When CoGaRuV [F-43m] is calculated with OFR2, the magnetic moment is 0.25 μ_B/atom. Experimentally, CoGaRuV (alloy, Pm-3m) has a saturation moment per atom of 0.21 μB (5 K, VSM magnetisation isotherm up to 40 kOe).

When a (110)-oriented surface of AgAu4Mn [P4/mmm] (9.5 Å slab) is calculated with r²SCAN (remark: not the ground state), the magnetic moment is 0.76 μ_B/atom.

When a (100)-oriented surface of Co2NiPd [I-4m2] (5.4 Å slab) is calculated with GGA-PBEsol, the magnetic moment is 1.21 μ_B/atom.

When Cs4O4Rh [C2/m] is calculated with HISS, the magnetic moment is 0.33 μ_B/atom.

When an atomically thin sheet of MoSe6VW [Cm] (number of layers: 1) is calculated with HSE06+D3(BJ), the magnetic moment is 0.11 μ_B/atom.

When Co3NiPd [Cmcm] is calculated with MS-B86bl, the magnetic moment is 1.26 μ_B/atom.

When the (010) surface of Fe9Ge [C2/m] (6.0 Å film) is calculated with HSE12s, the magnetic moment is 2.77 μ_B/atom.

When Fe2Mn2Ni6Pd5Pt [Fmmm] is calculated with SOGGA11, the magnetic moment is 1.16 μ_B/atom.